First-principles data

Within DFT (r2SCAN), Ta₂Nb₃Pd [No. 65] is found to have a volume of 17.4 Å³/atom. Cr₄PdAlS₈ [No. 216] (parallel spins) was studied in DFT (r2SCAN), where its magnetic moment equals 0.79 μB/atom. Within hybrid DFT (HSE06), Ag₄Cd₂SiGeS₈ [No. 6] ((001) biaxial strain, ε = +1%) is found to have a calculated band gap of 2.03 eV. Within WC, ZrV₂C₂ [No. 71] is found to have a density of states within about 0.2 eV of the Fermi level of 0.370 states/eV per atom. BaSrZrS₄ [No. 11] was studied in PBEsol0, where its calculated smallest direct gap equals 3.946 eV. Within DFT-PBEsol, B7N2P5 [I-4m2] is found to have an onset of strong absorption (10 per μm) of 3.573 eV, a reflectance at 589 nm of 27.22 %, a refractive index at 589 nm of 3.177, a refractive index at 193 nm of 3.561 and an extinction coefficient at 193 nm of 3.068. Zr₅SSe₉ [No. 156] was studied in r2SCAN+D3(BJ), where its volume equals 25.2 Å³/atom. Ga2PAs [P3m1] (on the lattice of In2PAs) was studied in MACE-MPA-0 (machine-learned potential), where its lowest optical phonon at the zone centre (negative if imaginary) equals 54.36 cm⁻¹. Within SCAN+rVV10, GdVO4 [P2/c] (on the lattice of GdTaO4) is found to have a largest spin moment on one atom of 6.828 μB. Experiment gives PbHfO3 (Pbam) a volume of 13.97 Å³/atom (diffraction). Within DFT (LDA), lead hafnate [No. 140] is found to have a volume of 13.4 Å³/atom. Within hybrid DFT (HSE06), Cd3S2Te [Cm] (+1.5% biaxial strain in the (001) plane) is found to have a lattice constant a of 7.593 Å, a lattice constant b of 13.16 Å, a lattice constant c of 7.421 Å, a density of 5.038 g/cm³, a mean distance to the nearest neighbour of 2.608 Å and a shortest distance from S to its first shell of neighbours of 2.542 Å. In experiments on unstrained RbF (Fm-3m), the band gap is 10.4 eV. rock-salt RbF [Fm-3m] (+2% uniaxial strain along [001], other dimensions held) was studied in GW (G0W0@PBE), where its calculated smallest direct gap equals 9.084 eV. TaRhCu4 [F-43m] was studied in hybrid DFT (HSE06), where its density of states within about 0.2 eV of the Fermi level equals 0.107 states/eV per atom. Within DFT (r2SCAN), Y₃Sc₃AsSe₅ [No. 8] (in the Y₃Sc₃AsS₅ lattice) is found to have a mean distance to the nearest neighbour of 2.653 Å and a mean distance from the Se site to its 6 nearest neighbours of 2.727 Å. Within MACE-MPA-0+D3(BJ) (machine-learned potential), Mg₄SnSiO₈ [No. 156] is found to have a volume of 11.4 Å³/atom. Ti3Bi2Sb [Cmcm] (on the lattice of Hf3Bi2Sb) was studied in DFT-PBEsol, where its density of states within about 0.4 eV of the Fermi level equals 0.862 states/eV per atom. Within DFT (r2SCAN), K₂Li₂HfS₄ [No. 12] is found to have a volume of 21.3 Å³/atom. ThTlCuSe3 [Cmcm] was studied in BEEF-vdW, where its onset of strong absorption (10 per μm) equals 2.450 eV, its reflectance at 589 nm equals 31.82 %, its refractive index at 589 nm equals 3.586, its extinction coefficient at 589 nm equals 0.074, its refractive index at 193 nm equals 1.359 and its extinction coefficient at 193 nm equals 1.877. Within MS0, Ge₂H₆O₂S [No. 63] is found to have a hole mass (harmonic mean over directions) of 1.635 m_e. Within hybrid DFT (HSE06), NaSnF₂Cl [No. 11] is found to have a calculated band gap of 4.64 eV. Within MS1, HfSn₂GeO₈ [No. 65] is found to have an electron effective mass of 0.28 m_e. Experiment gives C4H5N3O2 (P1) at ambient pressure a volume of 9.69 Å³/atom (105 K, diffraction). Within rVV10, C4H5N3O2 [P1] (at 3 GPa) (remark: doubtful: it relaxed to a cell whose proportions differ from the given one's by over 8%) is found to have a volume of 8.2 Å³/atom. Within TM, As₂STe₂ [No. 166] is found to have an electron effective mass of 0.10 m_e. Within PET-OMat-S (machine-learned potential), CeNiSi [P63/mmc] is found to have a bulk modulus of 99 GPa.